First-principles data

* trigonal Pt9LiAg2 in P-3m1, (0001) plane strained biaxially by -0.8%: DFT-r2SCAN density of states within about 0.4 eV of the Fermi energy 0.721 states/eV per atom, energy difference ΔE with respect to the unstrained lattice 2.297 meV atom⁻¹, direction-averaged in-plane stress σip (positive for tension) -2.983 GPa
* RuNiSi in P4/nmm: rMS-RPBEl ΔEf -0.41 eV/atom
* monoclinic FePdSe4 in C2/m, 120-degree spiral spin configuration: DFT (LDA) (remark: doubtful) energy referenced to the calculation started from parallel spins 19.14 meV per Fe atom
* cubic BaHfPb2O6 in F-43m: MACE-MPA-0 (machine-learned potential) volume 15.3 Å3/atom
* Bi3AsS2Te4 in R3m, on the lattice of Bi3SbS2Te4: r2SCAN+D3(BJ) orientationally averaged effective hole mass (harmonic average) 0.729 m0
* tetragonal InAl4N2As3 in I-4m2: DFT-HSE06 volume 17.6 Å3/atom
* hexagonal CsNiF3, ferromagnetic order: DFT-r2SCAN volume 17.5 Å3/atom; vs measured: CsNiF3 (P63/mmc): volume 17.60 Å³/atom (diffraction)
* HfWO5 in C2/m, +0.5% uniaxial strain along [001]: HSE06@PBE calculated direct band gap 4.023 eV
* monoclinic CoAlCl6 in C2/c: DSH calculated band gap 5.10 eV
* monoclinic ordered RuAs1.5P0.5 in Pm, (001) plane strained biaxially by -1.2%: DFT-r2SCAN energy difference ΔE with respect to the unstrained lattice 6.182 meV atom⁻¹, direction-averaged in-plane stress σip (positive for tension) -5.028 GPa
* YTaN2O in Fmmm: DFT-r2SCAN (remark: doubtful) average electron effective mass 0.43 m0
* tetragonal Sb4GaN4As in I-4m2, at the lattice parameters of In4GaN4As: DFT-PBEsol R(589 nm) 47.87 %, RI at 589 nm 2.711, imaginary part of the refractive index at 589 nm 2.651, RI at 193 nm 1.739, imaginary part of the refractive index at 193 nm 2.035
* tetragonal Sc5Pt4Sn in P4/mmm: MS-B86bl volume 19.0 Å3/atom
* PtCo3Al4 in Im-3m: OFR2 ΔEf -0.66 eV/atom
* cubic LaRu4Sb12 in Im-3, uniaxially strained by +1.5% along [001]: DFT-PBEsol density of states within about 0.4 eV of the Fermi energy 0.514 states/eV per atom, energy difference ΔE with respect to the unstrained lattice 2.993 meV atom⁻¹, longitudinal stress in uniaxial tension (+) or compression (−) 2.725 GPa
* Cr3Al4In4 in Cm: optB88-vdW (remark: not the ground state; doubtful: it includes the strain energy of another functional's geometry) ΔEf 0.26 eV/atom
* tetragonal ScMnAu2 in P4/mmm, at the lattice parameters of ScMnPt2: DFT-r2SCAN magnetic moment 0.87 μB per atom
* B2 CoFe, uniaxially strained by -0.8% along [001]: HSE12s calculated band gap 0.00 eV; vs measured: unstrained CoFe (phase not stated): band gap 0 eV (metallic, no gap)
* SrPbW2O8 in I-4: DFT-PBEsol volume 14.7 Å3/atom
* tetragonal In2GeS4 in I-4m2, at a pressure of 8 GPa: PET-OMat-S (machine-learned potential) volume 19.8 Å3/atom
* YCrNi6 in P4/mmm: DFT-r2SCAN magnetic moment 0.20 μB per atom
* rhombohedral Sc8Se3 in R-3m: rev-vdW-DF2 volume 22.7 Å3/atom
* orthorhombic HfCoGe in Pnma, [010] axis strained by +1.5%, remaining dimensions unchanged: DFT-PBEsol density of states within about 0.4 eV of the Fermi energy 0.716 states/eV per atom, energy difference ΔE with respect to the unstrained lattice 2.810 meV atom⁻¹, longitudinal stress in uniaxial tension (+) or compression (−) 4.052 GPa
* tetragonal YHf4Fe5 in P4/mmm: PET-OMat-S (machine-learned potential) volume 15.9 Å3/atom
* hexagonal Hf2N2Se in P63/mmc, (0001) plane strained biaxially by -0.8%: DD-PBE0 calculated band gap 1.22 eV
* tetragonal Y5FeAg4 in P4/mmm: DFT-HSE06 density of states within about 0.2 eV of the Fermi energy 0.478 states/eV per atom, spin polarization near EF 9.55 %, maximum site-projected spin moment 3.438 μ_B
* triclinic Ga2Al2BAs5 in P1, 53% unlike-species pairs, P1 ordering: DFT-HSE06 volume 20.8 Å3/atom
* COS in R3m, +1% biaxial strain in the (10-10) plane: TASK (remark: doubtful) average electron effective mass 3.40 m0
* tetragonal CaAgTeF in P4/nmm, uniaxially strained by +1% along [001]: DFT-PBEsol (remark: doubtful) orientationally averaged effective hole mass (harmonic average) 0.406 m0
* trigonal In7GaSe5S3 in P3m1, at a pressure of 4.5 GPa: r2SCANh calculated band gap 1.43 eV
* tetragonal ordered In0.5Al0.5Se in I-42d: DFT-PBEsol (remark: without LO-TO splitting) highest optical phonon frequency at Γ 366 1/cm
* In3B2N5 in C2/m: PET-OMAD-S (machine-learned potential) volume 11.8 Å3/atom